Computed values

With DFT-LDA, we obtain for MoSeTe (P6<sub>3</sub>mc, No. 186) a computed energy band gap of 0.60 eV.
Calculations on the (100) face of Ga<sub>2</sub>BAsSb<sub>2</sub> (Imm2, No. 44) (d<sub>slab</sub> = 4.0 Å) with DFT-LDA yield a computed energy band gap of 0.92 eV.
Calculations on Sb<sub>2</sub>SeTe<sub>2</sub> (R3m, No. 160) with rev-vdW-DF2 yield a computed energy band gap of 0.22 eV. When Sb2SeTe2 (alloy, R-3m) is measured, the band gap is 0.24 eV (300 K, infrared transmission).
Calculations on the (11-20) surface of Mg4TeSe3 (R3m) (8.7 Å film) with HSE06 hybrid DFT yield a computed energy band gap of 3.15 eV.
Calculations on a (100) film of InAl6 (about 14 Å thick ({221} on the underlying cubic axes), with Zn for the outermost Al) with DFT-LDA yield a computed energy band gap of 0.00 eV.
With HSE06@PBE, we obtain for the (010) face of InGa<sub>2</sub>As<sub>3</sub> (Imm2, No. 44) (d<sub>slab</sub> = 18.3 Å) a computed energy band gap of 1.23 eV.
With HSE06 hybrid DFT, we obtain for GeSe<sub>2</sub> (I-42d, No. 122) a computed energy band gap of 2.49 eV. Measurements on GeSe2 (amorphous, glass) find an optical gap of 2.24 eV (approximate).
Calculations on SrCa2Ga3Ge3H3 (R3) with WC yield a computed energy band gap of 0.35 eV.
Calculations on IrSe<sub>2</sub> (C2/m, No. 12) with DFT (PBE) yield a computed energy band gap of 0.00 eV. When IrSe2 (orthorhombic, Pnma) is measured, the optical gap is 1.0 eV (polycrystal, p-type, approximate value).
With HSE06@PBE, we obtain for the (11-20) face of hexagonal ZnTe (P6<sub>3</sub>mc, No. 186) (d<sub>slab</sub> = 8.6 Å) a computed energy band gap of 2.98 eV. As measured, ZnTe (P63mc) has an optical gap of 3.13 eV (nanostructure, 1.5 nm, (11-20) face, UV-Vis absorption).
Calculations on the (11-20) surface of Al3PAsSb (P3m1) (4.1 Å film) with HSE06+D3(BJ) yield a computed energy band gap of 2.58 eV.
With HSEsol, we obtain for YAlO3 (R-3c) a computed energy band gap of 6.74 eV.